First-principles data

According to HSE06 hybrid DFT, a Pb substitutional on Bi (3-fold site) in As3 Bi4 (space group R-3m, No. 166) (1 in every 16 substituted) has a substitution energy of -0.3 eV.

According to EAM (force field), Ag1 Al2 Co1 Cu1 (space group Cmcm, No. 63) has a volume of 15 Å³/atom.

At the vdW-DF-cx level, Al6 As5 P1(100) (space group C2, No. 5) (thickness t = 17.9 Å) shows a calculated smallest direct gap of 1.005 eV.

At the r2SCAN meta-GGA level, YZnSbO (space group P4/nmm) shows a hole mass (harmonic mean over directions) of 0.311 m_e.

At the r²SCAN+D3(BJ) level, a Zn substitutional on In (site 3 of 3) in ordered In0.75Ga0.25Se (space group Cm, No. 8) (1 in every 12 substituted) shows a lattice constant a of 7.921 Å, a lattice constant b of 32.81 Å, a lattice constant c of 3.951 Å, a mean distance from the doped site to its 4 nearest neighbours of 2.498 Å and a change in volume per atom of -2.056 %.

At the PET-OMat-S (machine-learned potential) level, CuAg3Hg2Si2S8 (space group P1) shows a bulk modulus of 57 GPa.

According to DFT (PBEsol), a Fe substitutional on Pt in Pt2 Sn3 (space group P6_3/mmc, No. 194) (with 25% iron) has a density of states within about 0.4 eV of the Fermi level of 0.528 states/eV per atom, a spin polarisation near the Fermi level of -33.45 %, a net spin moment of the cell of 1.132 μB and a largest spin moment on one atom of 1.331 μB.

According to PET-OMat-S (machine-learned potential), Mo1 O4 Sn1 (space group I4_1md, No. 109) (remark: not the ground state) has a bulk modulus of 194 GPa.

At the DFT (PBEsol) level, Cd3 S4 Sn1 (space group I-42m, No. 121) shows a volume of 27 Å³/atom.

At the HISS+SOC level, Cd3 S2 Te1(100) (space group Imm2, No. 44) (thickness t = 4.3 Å) shows an ionization potential of 6.6 eV.

At the DFT (PBEsol) level, Ti8AlS9 (space group Cc) (middle pair) (remark: doubtful: the cell, or its vacuum, may be too small for this result) shows an interaction energy of the pair (negative for attraction) of 0.072 eV.

According to HSE06 hybrid DFT, ilmenite-type CaSnO3(10-11) (thickness t = 18.2 Å) has a calculated band gap of 3.8 eV. Experimentally, bulk CaSnO3 (R-3) has a band gap of 4.4 eV (powder, optical absorption).

At the SG4 level, Cd1 Cl1 O2 Sb1(110) (space group P2_1/m, No. 11) (thickness t = 13.2 Å) shows a calculated smallest direct gap of 2.476 eV.

At the DFT-LDA level, a neutral F vacancy defect (next to 2 V) in F4 Rb2 V1 (space group I4/mmm, No. 139) (cell size N_atoms = 28) (remark: doubtful: the moment doesn't fit the electron count, so bands are partly filled on this k-mesh) shows a net spin moment of the cell of 0.523 μB and a largest spin moment on one atom of 2.926 μB.

At the r²SCAN+SOC level, Ag8 Sb1 (space group I4/mmm, No. 139) shows a density of states within about 0.2 eV of the Fermi level of 0.257 states/eV per atom.

According to r²SCAN+SOC, Al2 Ga2 Mg1 (space group I4/mmm, No. 139) has a volume of 19 Å³/atom.